indium trifluoride (Pm3̄m, no. 221), -3.6% isotropic strain within the (001) plane
functional: MACE-MPA-0 (machine-learned potential)
cell volume per atom: 17.5 Å^3/atom
experimental value: unstrained InF3 (R-3c): volume 15.19 Å³/atom (diffraction)

CuAu-type As₂GaIn
functional: PBE+D3(BJ)
cell volume per atom: 25.7 Å^3/atom

CuGaInO₄ (Imma, no. 74)
functional: MACE-MPA-0 (machine-learned potential)
cell volume per atom: 12.0 Å^3/atom

Cu₃S₂Se (P6̄m2, no. 187), +1.2% uniaxial strain parallel to [0001]
functional: DFT-LDA
cell volume per atom: 17.2 Å^3/atom

MoSe₆W (Pmma, no. 51), at 0.5 GPa
functional: PBE+D3(BJ)
cell volume per atom: 31.5 Å^3/atom

1T-stannic selenide (P3̄m1, no. 164)
functional: DFT-LDA
cell volume per atom: 24.5 Å^3/atom
experimental value: volume 25.73 Å³/atom (diffraction)

Ag₅Mg₃Y₂ (Amm2, no. 38)
functional: DFT (PBEsol)
cell volume per atom: 21.6 Å^3/atom

F₁₄GeSiTl₆ (Cmmm, no. 65), at 1.5 GPa
functional: DFT (PBEsol)
cell volume per atom: 16.0 Å^3/atom

SnTeZr (P4/nmm, no. 129)
functional: PET-OMat-S (machine-learned potential)
cell volume per atom: 24.7 Å^3/atom

MoSe₄Ta (P6̄m2, no. 187), +1% uniaxial strain parallel to [112̄0]
functional: PBE+D3(BJ)
cell volume per atom: 20.7 Å^3/atom

AsMn₃Ni₃P₂ (P6̄, no. 174), +1.2% isotropic strain within the (0001) plane
functional: DFT (PBEsol)
cell volume per atom: 11.5 Å^3/atom

CoAg (P3m1), -1.5% biaxial strain in the (0001) plane
functional: SevenNet-l3i5 (machine-learned potential)
cell volume per atom: 14.1 Å^3/atom